Formula & Symmetry & Case & Theory & Remark & Cell volume per atom [Å³ per atom] & experimental value \\
\hline
FeAs & P6_3/mmc, hexagonal & starting from the P63/mmc structure & GGA-PBEsol & - & 13.5 & FeAs (Pnma): volume 13.82 Å³/atom (diffraction) \\
SrCo9P5 & P6_3/mmc, hexagonal & - & GGA-PBE & - & 12.7 & - \\
fcc Ir & - & - & r²SCAN & - & 14.3 & volume 14.15 Å³/atom (diffraction) \\
WMoO6 & P4/nmm & +1% biaxial strain in the (110) plane & GGA-PBE & - & 14.6 & - \\
Eu2ZnP2 & Cmc2_1, orthorhombic & - & PBE+U & - & 24.6 & volume 24.29 Å³/atom (200 K, diffraction) \\
InAl3P2As2 & Pmm2, orthorhombic & at 1 GPa & PET-OMAD-S (machine-learned potential) & - & 22.5 & - \\
Zr3S & P6_322, hexagonal & - & SevenNet-0 (machine-learned potential) & doubtful: it relaxed to a cell whose proportions differ from the given one's by over 8% & 22.0 & - \\
In2GaSb2As & Imm2 & - & GGA-PBEsol & - & 30.4 & - \\
NaO & P4_2/mmc, tetragonal & - & MACE-MPA-0 (machine-learned potential) & - & 17.2 & NaO (P-62m): volume 12.40 Å³/atom (diffraction) \\
HfZr3O8 & P-4m2, tetragonal & +1.6% biaxial strain parallel to (001) & r²SCAN & - & 11.5 & - \\
ζ′-Au5Sn & - & [11-20] axis strained uniaxially by -1% & MACE-MPA-0 (machine-learned potential) & - & 19.0 & unstrained Au5Sn (R32): volume 17.88 Å³/atom (diffraction) \\
GaAlSb2 & P-4m2 & at 2 GPa & PET-OMAD-S (machine-learned potential) & - & 27.8 & - \\
RbNaFeO2 & C2/c & - & PBE+U & - & 16.8 & - \\
Ca3Zr2O7 & I4/mmm & - & GGA-PBEsol & - & 14.0 & - \\
Cu & Fm-3m, cubic & - & GGA-PBEsol & - & 11.3 & volume 11.81 Å³/atom (diffraction) \\
InAl3P4 & R3m, rhombohedral & +0.75% biaxial strain parallel to (10-10) & GGA-PBE & - & 22.4 & - \\